With r2SCAN+rVV10, we obtain for LiAlCl<sub>4</sub> (lithium tetrachloroaluminate) in I-4 a static dielectric constant ε<sub>0</sub> of 4.

With r2SCAN+rVV10, we obtain for Na<sub>6</sub>ZnS<sub>4</sub> in P6<sub>3</sub>mc a static dielectric constant ε<sub>0</sub> of 8.

Calculations on hafnon (hafnium silicate) with r2SCAN meta-GGA yield a static dielectric constant ε<sub>0</sub> of 12. As measured, it has a static permittivity of 9.71 (powder, LCR meter at 1 MHz).

Calculations on CsNbB<sub>2</sub>O<sub>6</sub> in Pmn2<sub>1</sub> with r2SCAN meta-GGA yield a static dielectric constant ε<sub>0</sub> of 10.

With r2SCAN+rVV10, we obtain for TlNbOI4 in C2 a static dielectric constant ε<sub>0</sub> of 18.

Calculations on cubic scandia with r2SCAN meta-GGA yield a static dielectric constant ε<sub>0</sub> of 16. In the lab, it shows a static permittivity of 14.

With r2SCAN+rVV10, we obtain for Na3SrB5O10 in P-1 a static dielectric constant ε<sub>0</sub> of 7.

With r2SCAN+rVV10, we obtain for BaGa<sub>2</sub>GeS<sub>6</sub> (BGGS) in P1 a static dielectric constant ε<sub>0</sub> of 12.

Calculations on NaLiZnO<sub>2</sub> in P3m1 with r2SCAN meta-GGA yield a static dielectric constant ε<sub>0</sub> of 9.

Calculations on NaAuTe in P21/m with r2SCAN+rVV10 yield a static dielectric constant ε<sub>0</sub> of 17.

With r2SCAN+rVV10, we obtain for PbS (lead(II) sulfide) in Pnma a static dielectric constant ε<sub>0</sub> of 49. As measured, PbS (Fm-3m) has a static permittivity of 170.

Calculations on PbCl2-type strontium fluoride with r2SCAN meta-GGA yield a static dielectric constant ε<sub>0</sub> of 9. As measured, SrF2 (Fm-3m) has a static permittivity of 6.5 (300 K, at 500 Hz-100 GHz).